DFT results

LiBH4 (lithium tetrahydroborate) (space group P42/nmc, #137)
functional: HSE
calculated band gap: 7.1 eV

SrNi2Si (space group Pmmn, #59)
functional: r²SCAN
calculated band gap: 0.0 eV

sulvanite copper niobium selenide (space group P-43m, #215)
functional: HSE
calculated band gap: 2.2 eV
measured: band gap = 2.13 eV (optical)

Zn3P2F2 (space group P2, #3)
functional: r²SCAN+rVV10
calculated band gap: 1.1 eV

PbMoO4 (lead(II) molybdate) (space group I41/amd, #141)
functional: HSE
calculated band gap: 3.8 eV

chalcopyrite NaPN2 (space group I-42d, #122)
functional: HSE
calculated band gap: 6.2 eV

Sr2PbSe3 (space group I4/mmm, #139)
functional: an optimally tuned hybrid with spin-orbit coupling
calculated band gap: 1.6 eV

Li2CdGeO4 (space group Pmn21)
functional: GGA-PBE
calculated band gap: 2.5 eV

PtCuBe5 (space group P-6m2)
functional: r²SCAN
calculated band gap: 0.0 eV

KAgI2 (space group Pnma)
functional: r²SCAN+rVV10
calculated band gap: 2.7 eV

AgSbP2Se6 (space group R-3, #148)
functional: r²SCAN
calculated band gap: 1.5 eV

BeGeN2 (space group Pmc21)
functional: HSE
calculated band gap: 4.9 eV
measured: band gap = 4.9 eV (powder, diffuse reflectance)